Calculated properties

LiYS₂ [R3̄m] / HSE / computed least direct gap 4.01 eV / density 3.28 g/cm³ / energy above competing phases -37 meV/atom
Zn4FeScO7 [P3m1] / r2SCAN+U / computed least direct gap 2.13 eV
stibioclaudetite (SbAsO3) [P21/c] / r2SCAN+D4 / computed least direct gap 3.95 eV
Ac₂ThGeSe₃ [Cc] / HSE / computed least direct gap 0.74 eV
wurtzite MgTe [P63mc] / HSE / computed least direct gap 3.31 eV; vs measured: band gap = 3.49 eV (β, wurtzite, direct)
cubic KAlO₂ / HSE / computed least direct gap 4.56 eV
KNaO [P-1] / r²SCAN / computed least direct gap 2.22 eV
LuAgTeSe [P2₁2₁2₁] / HSE / computed least direct gap 1.68 eV
Sr2ScVO6 [I4/m] / r²SCAN / computed least direct gap 1.74 eV
CoIr2Se4 [Fd-3m] / r2SCAN+rVV10 / computed least direct gap 0.52 eV
K3NiO3 [P21/m] / r²SCAN / computed least direct gap 0.72 eV
SrLaAsTe [R3m] / HSE / computed least direct gap 1.81 eV
B-Ta2O5 [C2/c] / HSE / computed least direct gap 4.94 eV; vs measured: Ta2O5 (Amm2): band gap = 4.0 eV (powder, diffuse reflectance)
TlSnCl₂F [Imm2] / r2SCAN+rVV10 / computed least direct gap 3.48 eV
NaLiAg₂Cl₄ [P3m1] / r2SCAN+rVV10 / computed least direct gap 3.29 eV
CsTl₂BrF₂ [P6₃/mmc] / HSE / computed least direct gap 3.91 eV
RbCdBr₃ [P6₃/mmc] / HSE / computed least direct gap 4.01 eV / density 4.13 g/cm³ / energy above competing phases 17 meV/atom; vs measured: RbCdBr3 (NH4CdCl3 type, Pnma): density = 4.68 g/cm³
Hg₂SiSe₄ [I4̄] / HSE / computed least direct gap 1.73 eV
Li2SiO3 [Cmc21] / HSE / computed least direct gap 7.49 eV / density 2.54 g/cm³ / energy above competing phases -38 meV/atom; vs measured: density = 2.48 g/cm³
Tl3Bi2O4Br3 [P4/mmm] / r2SCANh / computed least direct gap 2.82 eV / density 8.43 g/cm³ / energy above competing phases 5 meV/atom
ordered Hf₀.₅Ti₀.₅O₂ [Cmmm] / r2SCANh / computed least direct gap 3.59 eV / density 7.05 g/cm³; vs measured: Hf0.5Ti0.5O2 (Pbcn): density = 7.21 g/cm³
Ca2GeSiN4 [Cm] / r2SCANh / computed least direct gap 3.53 eV / density 3.94 g/cm³
K3YV2O8 [P-3m1] / HSE / computed least direct gap 5.10 eV
Na3AuS2 [R-3c] / HSE / computed least direct gap 3.98 eV